Task: estimate the DFT-PBE result for Ca3LaGe8 (space group P-4m2) (+1% biaxial strain in the (100) plane, other dimensions held).
Answer: DOS near EF (about ±0.4 eV) 0.350 states/eV per atom, elastic strain energy 1.607 meV atom⁻¹ and avg. in-plane stress (+ = tension) 1.196 GPa

Q: What does HSE06@PBE give for Ga2AlSbAs2 (space group Imm2, orthorhombic)?
A: The computed direct band gap is 0.914 eV.

Task: estimate the DFT-PBEsol result for rutile tin dioxide (space group P42/mnm, tetragonal) (remark: doubtful).
Answer: mean electronic dielectric constant ε∞ 4.654
In experiments on it, the electronic permittivity is 4.05 (average over crystal directions).

Q: What does r2SCAN+rVV10 give for the titanium molybdenum tungsten telluride TiMo2WTe8 (space group Pmm2, orthorhombic) (-1.5% (010) biaxial strain)?
A: The DOS near EF (about ±0.4 eV) is 0.369 states/eV per atom.

Q: What does TPSS give for rock-salt lithium bromide (space group Fm-3m, cubic) (remark: doubtful)?
A: The reciprocal of the direction-averaged inverse hole effective mass is 0.865 m_0.

Q: What does DFT (r2SCAN) give for the indium gallium aluminum arsenide In2Ga2AlAs5 (space group Cm, monoclinic) (+1.5% uniaxial deformation along [001], cell otherwise fixed)?
A: The elastic strain energy is 1.738 meV atom⁻¹ and the uniaxial stress (tension positive) is 1.515 GPa.

Task: estimate the DFT (LDA) result for TlGaPAs (space group R3m, rhombohedral).
Answer: V/N 25 Å³ per atom

Q: What does DFT (LDA) give for ZrPtS2Se2 (space group P2/m)?
A: The E_f is -0.9 eV atom⁻¹.